DFT results

Calculations on RuCoSi2 (P4/mmm, no. 123) with PBEsol (remark: doubtful) yield a linear thermal expansion coefficient parallel to the c axis at 300 K of 3.725 ppm/°C. With PBEsol, we obtain for Zr2TaB6 (R-3m, no. 166) a theoretical density of 8.153 g/cm3, a mean nearest-neighbour distance of 2.024 Å, an a-axis lattice constant of 5.419 Å, a unit-cell edge length c of 10.29 Å, a mean Zr–neighbor distance (12 nearest neighbors) of 2.492 Å and a mean Ta–neighbor distance (12 nearest neighbors) of 2.488 Å. Calculations on half-Heusler ZrNiGe with PBE yield a lowest optical phonon frequency at Γ (imaginary shown as negative) of 208.1 cm⁻¹. With PBEsol, we obtain for Ba3CdF8 (Pm-3m, no. 221) a polycrystalline shear modulus in the Voigt-Reuss-Hill approximation of 22.45 GPa, a Hill-averaged Young's modulus of 60.93 GPa, a maximum zone-centre vibrational frequency of the computational cell of 338.2 cm⁻¹, a ν (Hill average) of 0.357, a longitudinal sound speed in the polycrystalline material of 4.350 km s⁻¹ and an isotropic aggregate V_S of 2.050 km s⁻¹. Calculations on ScNi (Pm-3m, no. 221) (under 4 GPa) with r²SCAN+rVV10 yield a DOS within ~0.2 eV of E_F of 0.598 states/eV per atom and an average electron speed at the Fermi level of 6.646 10⁵ m/s. With PBEsol, we obtain for MgZnO2 (P3m1) a volume per atom of 11.9 Å³/atom. When BN (hexagonal (h-BN), P63/mmc) is measured, the smallest direct gap is 6.45 eV (film, doped, 300 K, photocurrent excitation spectroscopy). Calculations on wurtzite BN (+0.8% biaxial strain parallel to (11-20)) with HSE06@PBE yield a calculated E_g (direct) of 9.904 eV. With WC, we obtain for IrAl3 (P63/mmc) (-1.5% biaxial strain in the (0001) plane) a DOS within ~0.2 eV of E_F of 0.236 states/eV per atom. In the lab, Al (Fm-3m) shows a = 4.05 Å (298 K, 99.996% purity) and a density of 2.7 g/cm³ (fcc). Calculations on alpha-Al with PBEsol yield an a-axis lattice constant of 4.014 Å, a theoretical density of 2.770 g/cm3, a mean nearest-neighbour distance of 2.839 Å, a min. Al–1NN distance of 2.839 Å and a longest center-to-vertex distance in the Al coordination polyhedron of 2.839 Å. With r2SCAN, we obtain for GaAlN2 (R3m) a volume per atom of 10.9 Å³/atom. Calculations on TiSiC2 (P-4m2, no. 115) with PBEsol yield a bulk modulus K of 190 GPa. Calculations on ε-Ti2N (P42/mnm) (+0.8% uniaxial strain along [110]) with PBEsol yield a calculated energy band gap of 0.00 eV. Calculations on ordered Sr0.75Ca0.25O (Pm-3m, no. 221) with rigid-ion Morse (force field) yield a volume per atom of 16.2 Å³/atom. As measured, TiAl3 (I4/mmm) has a Poisson's ratio of 0.18. With PBEsol, we obtain for D022 TiAl3 (I4/mmm) an orientation-averaged ρλ product of 14.43 10⁻¹⁶ Ω m², a ρ_0λ within the basal plane of 14.09 10⁻¹⁶ Ω m², a ρ × λ parallel to the c axis of 15.17 10⁻¹⁶ Ω m², a ν (Hill average) of 0.176, a longitudinal sound speed in the polycrystalline material of 8.259 km s⁻¹ and an isotropic aggregate V_S of 5.177 km s⁻¹. Calculations on HfSiC2 (P-4m2) (+1.5% biaxial strain in the (001) plane) with PBEsol yield a volume per atom of 13.1 Å³/atom. With PBE, we obtain for ordered Sc0.5Al0.5N (R3m, no. 160) a m_e* of 1.85 mₑ.